{"compound": "CsAg2ScP2O8", "space_group": "P-3m1", "method": "DFT (LDA)", "atomic volume [Å³/atom]": 13}
{"compound": "ZnPbSn2P3Sb", "space_group": "No. 1", "system": "+1% biaxial strain in the (100) plane", "method": "GAM", "atomic volume [Å³/atom]": 29}
{"compound": "TiPt2Se4Te2", "space_group": "No. 164", "system": "+1% uniaxial strain along [11-20]", "method": "HSE06+D3(BJ)", "atomic volume [Å³/atom]": 21}
{"compound": "Sr2Ca2Mg2AsP3", "space_group": "No. 8", "method": "DFT-r2SCAN", "atomic volume [Å³/atom]": 25}
{"compound": "IrNiCu4", "space_group": "No. 123", "method": "SevenNet-l3i5 (machine-learned potential)", "atomic volume [Å³/atom]": 12}
{"compound": "TiO", "space_group": "P-6m2", "measured": "TiO (Fm-3m): volume 9.11 Å³/atom (diffraction)", "method": "MACE-MPA-0 (machine-learned potential)", "atomic volume [Å³/atom]": 10}
{"compound": "Ti2Ir", "space_group": "No. 140", "method": "DFT-r2SCAN", "atomic volume [Å³/atom]": 17}
{"compound": "K3F2Br", "space_group": "No. 71", "system": "+3% uniaxial strain along [100]", "method": "SevenNet-0 (machine-learned potential)", "atomic volume [Å³/atom]": 27}
{"compound": "Zr3SSeTe4", "space_group": "P3m1", "method": "rev-vdW-DF2", "atomic volume [Å³/atom]": 29}
{"compound": "AuIn3As2Te2", "space_group": "No. 115", "method": "DFT-HSE06", "atomic volume [Å³/atom]": 31}
{"compound": "Ge3Si5", "space_group": "No. 160", "system": "+1.6% uniaxial strain along [0001]", "method": "Tersoff (force field)", "atomic volume [Å³/atom]": 21}
{"compound": "Li4CaAs2", "space_group": "No. 166", "method": "optB88-vdW", "atomic volume [Å³/atom]": 18}
{"compound": "KTiF2BrCl", "space_group": "No. 139", "method": "DFT-r2SCAN", "atomic volume [Å³/atom]": 22}
{"compound": "Zr2InC", "space_group": "R3m", "method": "DFT-PBEsol", "atomic volume [Å³/atom]": 18}
{"compound": "SO2 (sulfur dioxide)", "space_group": "No. 19", "measured": "SO2 (Aea2): volume 18.45 Å³/atom (143 K, diffraction)", "method": "r2SCAN+D3(BJ)", "remark": "doubtful: two programs disagree under rVV10", "atomic volume [Å³/atom]": 17}
{"compound": "Heusler Co2MnGa", "space_group": "No. 225", "system": "+4.5% uniaxial strain along [111]", "method": "DFT (LDA)", "atomic volume [Å³/atom]": 11}